Simulation summary

When Mg2Cd3Co3O8 in Pm is calculated with LDA (remark: not the ground state), the magnetic moment per atom is 0.56 μB per atom.
We ran PBE on PtAs in P63/mmc (remark: doubtful: it includes the strain energy of another functional's geometry) and found that its formation energy per atom is -0.22 eV/atom.
When molybdenum sulfide selenide in P-3m1 is calculated with HSE06@PBE, the calculated band gap is 1.06 eV. In experiments on MoSeS (Janus 1H monolayer, P3m1), the optical gap is 1.75 eV (monolayer, 77 K, photoluminescence).
We ran PBE on YScN2 in P4/mmm (+1.8% shear strain between [001] and [110]) and found that its ⟨dNN⟩ is 2.361 Å, its shortest center-to-vertex distance in the N coordination polyhedron is 2.361 Å and its largest N–ligand distance in the first coordination shell is 2.368 Å.
We ran PBE on TaMoSe4 in P-6m2 (remark: doubtful: it includes the strain energy of another functional's geometry) and found that its formation energy per atom is -0.72 eV/atom.
When AgAlMn2O6 in P4/mmm is calculated with PBE, the V/N is 10.4 Å^3/atom.
We ran PBE+U+D3(BJ) on 2H-copper aluminum oxide (remark: doubtful: it includes the strain energy of another functional's geometry) and found that its total-energy difference E − E_R3m is -423.0 meV atom⁻¹.
We ran PBE on K2TlIn in F-43m and found that its incompressibility is 14 GPa.
We ran rigid-ion Morse (force field) on ordered Ba0.5Ca0.5TiO3 in Fm-3m (+0.75% biaxial strain parallel to (111)) and found that its V/N is 12.3 Å^3/atom.
When RhCuAl4 in I422 (ε_[001] = -1%, uniaxial) is calculated with PBEsol (remark: doubtful: the run may have ended in a false, metastable or unconverged electronic or spin state), the a-axis lattice constant is 6.014 Å, the mass density is 5.099 g/cm³, the ⟨dNN⟩ is 2.536 Å, the shortest center-to-vertex distance in the Al coordination polyhedron is 2.569 Å, the largest Al–ligand distance in the first coordination shell is 3.185 Å and the average transverse strain is 0.264 %.
When RuNiAl3 in I4mm (-2% biaxial strain parallel to (110)) is calculated with PBE, the V/N is 13.0 Å^3/atom.
We ran MACE-MPA-0+D3(BJ) (machine-learned potential) on wurtzite indium arsenide and found that its V/N is 28.8 Å^3/atom. As measured, InAs (F-43m) has a volume of 27.79 Å³/atom (diffraction).
When LuSnPBr in R3m is calculated with PBE, the electronic DOS in a window of about ±0.2 eV centered on the Fermi energy is 0.579 states/eV per atom and the avg. Fermi velocity vF is 2.490 10⁵ m/s.
When CdAuSb in P4/nmm is calculated with PBEsol, the N(EF) is 0.330 states/eV per atom.
We ran r²SCAN on TaMoCo6 in P-6m2 and found that its V/N is 11.4 Å^3/atom.
When CaIrO3 in Cmcm is calculated with SevenNet-0 (machine-learned potential), the V/N is 11.7 Å^3/atom. In experiments on CaIrO3 (Cmcm), the volume is 11.34 Å³/atom (diffraction).
When Cs6OBr4 in R-3c (+0.8% biaxial strain parallel to (0001)) is calculated with PBE, the energy relative to the unstrained structure is 0.293 meV atom⁻¹ and the mean in-plane stress σ∥ (positive = tensile) is 0.141 GPa.
We ran PBE on TiZr2S6 in Immm and found that its magnetic moment per atom is 0.03 μB per atom.
When Hf2Zr2N3 in R3m is calculated with PET-OMAD-S (machine-learned potential), the GH is 96.22 GPa, the Hill-averaged Young's modulus is 248.1 GPa, the elastic tensor component C11 is 354.3 GPa, the elastic tensor component C12 is 119.5 GPa, the elastic tensor component C13 is 116.2 GPa and the elastic tensor component C33 is 351.7 GPa.
We ran r²SCAN on cubic lanthanum aluminate (+1% biaxial strain parallel to (111)) (remark: without LO-TO splitting) and found that its highest Γ-point phonon frequency is 648 cm⁻¹.
When L12 Au3Cu is calculated with r²SCAN, the softest optical mode frequency at q = 0 (negative if unstable) is 80.13 cm⁻¹.
When beta-indium monoselenide is calculated with PBE (remark: doubtful: it includes the strain energy of another functional's geometry), the total-energy difference E − E_R3m is -1.05 meV atom⁻¹.
We ran HSE06 on a nanosheet of Fe2AsI (+1% in-plane uniaxial strain perpendicular to the shortest lattice vector) and found that its calculated band gap is 0.00 eV.
When ordered Sn0.25Ge0.25Si0.5O2 in Imm2 is calculated with MS2, the electron band mass is 0.30 m_0.